{"formula": "rhombohedral Pb₄ZnS₅", "sg": "R3̄m, no. 166", "xc": "PET-MAD-S 1.6 (machine-learned potential)", "elastic stiffness constant C11 [GPa]": 59.12, "elastic stiffness constant C12 [GPa]": 74.50, "elastic stiffness constant C13 [GPa]": 49.74, "elastic stiffness constant C33 [GPa]": 98.92, "elastic stiffness constant C44 [GPa]": 27.81}
{"formula": "trigonal Co₂AlSi₂", "sg": "P3̄m1, no. 164", "case": "+2% biaxial strain in the (0001) plane", "xc": "PET-OMat-S (machine-learned potential)", "strain energy [meV atom⁻¹]": 9.481, "average in-plane normal stress (+ tensile, − compressive) [GPa]": 5.852}
{"formula": "tetragonal Ru₂Rh₃Al₅", "sg": "P4/mmm, no. 123", "xc": "DFT (PBEsol)", "resistivity ρ at 300 K [micro-ohm cm]": 5.8}
{"formula": "HfZrN2O", "sg": "I4mm", "xc": "SCAN+rVV10", "remark": "doubtful", "hole effective mass m_h* harmonically averaged over directions [m_e]": 0.591}
{"formula": "rhombohedral SrCAs₂", "sg": "R3̄m, no. 166", "xc": "PET-OMAD-S (machine-learned potential)", "frequency of the lowest Γ-point optical mode (negative values denote imaginary frequencies) [1/cm]": 68.52}
{"formula": "tetragonal RbCuO", "sg": "I4/mmm, no. 139", "xc": "r2SCAN meta-GGA", "cell parameter a [angstrom]": 9.476, "cell length c [angstrom]": 5.822, "mass density [g/cm3]": 4.193, "average distance from each atom to its closest neighbor [angstrom]": 2.162, "measured": "a = 9.541, c = 5.812 Å (diffraction)"}
{"formula": "trigonal Zr₃S₄Se₂", "sg": "P31m, no. 157", "xc": "rVV10", "E_form [eV per atom]": -1.57}
{"formula": "trigonal BaSr₂HfSn₂O₉", "sg": "P3m1, no. 156", "xc": "evGW0@r²SCAN", "computed band gap [eV]": 5.19}
{"formula": "sphalerite (ZnS)", "case": "-1% biaxial strain in the (111) plane", "xc": "HSE06 hybrid DFT", "computed band gap [eV]": 3.42, "measured": "unstrained ZnS (β, F-43m): band gap 3.6 eV (0 K)"}
{"formula": "tetragonal Ag₄SnSb", "sg": "P4mm, no. 99", "xc": "MACE-MPA-0 (machine-learned potential)", "elastic stiffness constant C44 [GPa]": 8.74, "ν_H": 0.400, "speed of sound (longitudinal, polycrystalline) [km/s]": 2.970, "polycrystalline shear wave velocity [km/s]": 1.215, "elastic Debye temperature θ_D [K]": 147.2}
{"formula": "AgAlSe2", "sg": "R-3m", "xc": "DFT-LDA", "mean atomic volume [Å³ per atom]": 19.0, "measured": "AgAlSe2 (I-42d): volume 23.83 Å³/atom (diffraction)"}
{"formula": "orthorhombic In₃As₂Sb", "sg": "Cmc2₁, no. 36", "xc": "PET-OMAD-S (machine-learned potential)", "frequency of the lowest Γ-point optical mode (negative values denote imaginary frequencies) [1/cm]": 29.12, "Tr(κ_L)/3 at 300 K [W m⁻¹ K⁻¹]": 7.134, "directionally averaged lattice thermal conductivity at 300 K without isotope scattering [W m⁻¹ K⁻¹]": 7.144}
{"formula": "trigonal GaAl₃B₂Sb₆", "sg": "P3m1, no. 156", "xc": "PET-OMAD-S (machine-learned potential)", "remark": "without LO-TO splitting", "maximum zone-center phonon frequency (no LO-TO splitting) [1/cm]": 561}
{"formula": "tetragonal BaPdGeSi₂", "sg": "I4mm, no. 107", "xc": "r2SCAN meta-GGA", "basal-plane resistivity due to electron-phonon scattering at 300 K [micro-ohm cm]": 21.99, "c-axis ρ_e-ph at 300 K [micro-ohm cm]": 51.72, "total EPC strength λ": 0.597, "mean free path l_e of conduction electrons at 300 K [nm]": 6.435}
{"formula": "monoclinic Ca₃Zn₂P₄", "sg": "C2/m, no. 12", "xc": "DFT-LDA", "remark": "doubtful: it includes the strain energy of another functional's geometry", "E_form [eV per atom]": -0.92}
{"formula": "trigonal AcCuSeO₆", "sg": "P312, no. 149", "xc": "HSE06 hybrid DFT", "remark": "without LO-TO splitting", "maximum zone-center phonon frequency (no LO-TO splitting) [1/cm]": 743}
{"formula": "tetragonal HfMo₅Ge₂", "sg": "P4̄m2, no. 115", "xc": "r²SCAN+SOC", "mean atomic volume [Å³ per atom]": 15.6}
{"formula": "trigonal BaRuNiO₆", "sg": "P312, no. 149", "xc": "MACE-MPA-0 (machine-learned potential)", "mean atomic volume [Å³ per atom]": 15.1}
{"formula": "W2Nb", "sg": "Cmcm", "xc": "PET-OMAD-S (machine-learned potential)", "remark": "without LO-TO splitting", "maximum zone-center phonon frequency (no LO-TO splitting) [1/cm]": 246}
{"formula": "trigonal KNaCu₂Se₂", "sg": "P3̄m1, no. 164", "case": "-1% biaxial strain in the (0001) plane", "xc": "PET-OMAD-S+D3(BJ) (machine-learned potential)", "mean atomic volume [Å³ per atom]": 19.7}
{"formula": "MgPb3Sn2Se6", "sg": "P3m1", "case": "+3.6% shear strain between [11-20] and [1-100]", "xc": "DFT (PBEsol)", "strain energy [meV atom⁻¹]": 3.085, "τ [GPa]": 1.040}
{"formula": "hexagonal NaCaLuH₆", "sg": "P6̄, no. 174", "case": "-1% biaxial strain in the (0001) plane", "xc": "DFT (PBEsol)", "strain energy [meV atom⁻¹]": 0.764, "average in-plane normal stress (+ tensile, − compressive) [GPa]": -1.181}
{"formula": "orthorhombic WMoRu₅Ag", "sg": "Amm2, no. 38", "xc": "PBEsol+DMFT", "largest persistent d-electron local moment in the paramagnet [μB]": 0.116, "highest instantaneous on-site magnetic moment of the d electrons [μB]": 1.786, "m*/m_band": 1.169}
{"formula": "tetragonal MgZn₄O₅", "sg": "I4/mmm, no. 139", "xc": "HSE06 hybrid DFT", "computed direct band gap [eV]": 4.144, "measured": "Zn0.8Mg0.2O (alloy, Fm-3m): smallest direct gap 4.73 eV (film, abstract says band gap)"}